{"compound": "In2GaAlO6", "space_group": "P-6m2", "system": "under 2 GPa", "method": "HSE06@PBE", "computed minimum vertical band gap [eV]": 4.144}
{"compound": "monoclinic CoSb2", "space_group": "P21/c", "method": "MACE-MPA-0 (machine-learned potential)", "E_form [eV per atom]": -0.18, "expt.": "formation enthalpy = -54 kJ/mol (298 K)"}
{"compound": "RbLiSn2Cl6", "space_group": "P4/mmm", "system": "under 3 GPa", "method": "HSE06@PBE", "computed band gap [eV]": 0.83}
{"compound": "lead hafnate (PbHfO3)", "space_group": "Amm2", "system": "(100) plane strained biaxially by +1.2%", "method": "DFT-r2SCAN", "computed band gap [eV]": 3.12, "expt.": "unstrained PbHfO3 (perovskite, Pbam): band gap = 3.4 eV (optical measurement)"}
{"compound": "Cr4AlSnC2", "space_group": "P-6m2", "system": "(0001) plane strained biaxially by +1.2%", "method": "revTPSS", "computed band gap [eV]": 0.00}
{"compound": "CrNbO4", "space_group": "Cmmm", "system": "no spin", "method": "DFT-PBE", "average volume per atom [A^3/atom]": 10.8}
{"compound": "ordered Ba0.75Ca0.25H2", "space_group": "Pm-3m", "method": "DFT-PBE", "average volume per atom [A^3/atom]": 19.1}
{"compound": "Fe2CoNi", "space_group": "Pmm2", "system": "sheared by +3.6% between the [001] and [010] axes", "method": "DFT-PBEsol", "total magnetic moment per atom [μ_B/atom]": 1.73}